Simulation summary

When Ni4Ir2FeGe [P4/mmm] (-1.5% biaxial strain in the (100) plane) is calculated with MACE-MPA-0 (machine-learned potential), the cell volume per atom is 12 Å³ per atom.

When indium sesquioxide [C2/m] is calculated with PET-MAD-S 1.6+D3(BJ) (machine-learned potential), the cell volume per atom is 13 Å³ per atom. When In2O3 (R-3c) is measured, the volume is 12.61 Å³/atom (diffraction).

When NiAs-type molybdenum mononitride [P6_3/mmc] (-0.5% uniaxial strain along [0001]) is calculated with MACE-MPA-0 (machine-learned potential), the cell volume per atom is 10 Å³ per atom. Experiment gives unstrained MoN (P63mc) a volume of 10.01 Å³/atom (diffraction).

We ran MACE-MPA-0 (machine-learned potential) on rhombohedral perovskite AlBiO3 (+1% biaxial strain in the (0001) plane) and found that its cell volume per atom is 12 Å³ per atom.